First-principles data

rock-salt SnSe ((001) biaxial strain, ε = +1.6%) was studied in SevenNet-l3i5 (machine-learned potential), where its cell volume per atom equals 28.6 Å3/atom. When unstrained SnSe (Fm-3m) is measured, the volume is 27.27 Å³/atom (diffraction). Within PET-OMat-S+D3(BJ) (machine-learned potential), tetragonal LaAlTe$_{3}$ (#119) is found to have a cell volume per atom of 36.3 Å3/atom. orthorhombic TiNiSi$_{4}$ (#38) (at 7.5 gigapascals) was studied in MACE-MPA-0 (machine-learned potential), where its cell volume per atom equals 12.4 Å3/atom. Within r²SCAN+D3(BJ), 2H-SnS2 (P-3m1) is found to have a cell volume per atom of 22.9 Å3/atom. Within DFT-PBEsol, ZnAl$_{2}$O$_{4}$ spinel is found to have a cell volume per atom of 9.5 Å3/atom. Experiment gives ZnAl2O4 (Fd-3m) a volume of 9.46 Å³/atom (diffraction). pyrochlore La2Ti2O7 (Fd-3m) (+2% biaxial strain in the (110) plane) was studied in DFT-r2SCAN, where its cell volume per atom equals 13.2 Å3/atom. As measured, unstrained La2Ti2O7 (P21) has a volume of 12.65 Å³/atom (diffraction). Within SevenNet-0 (machine-learned potential), trigonal WTaN$_{2}$ (#164) is found to have a cell volume per atom of 10.5 Å3/atom. hexagonal NbTaN$_{2}$ (#187) (ordered P-6m2 structure with 62% unlike-atom pairs) was studied in PET-MAD-S 1.6 (machine-learned potential), where its cell volume per atom equals 10.8 Å3/atom. hexagonal La$_{2}$AgCuSi$_{2}$ (#187) (+1.6% uniaxial deformation along [0001]) was studied in DFT-PBEsol, where its cell volume per atom equals 22.0 Å3/atom. Within vdW-DF, tetragonal RbAgCl$_{2}$ (#123) is found to have a cell volume per atom of 31.3 Å3/atom. Within DFT-PBEsol, cubic SnTe$_{2}$ (#227) is found to have a cell volume per atom of 30.2 Å3/atom. trigonal Re$_{2}$SeTe$_{3}$ (#156) was studied in rev-vdW-DF2, where its cell volume per atom equals 24.5 Å3/atom.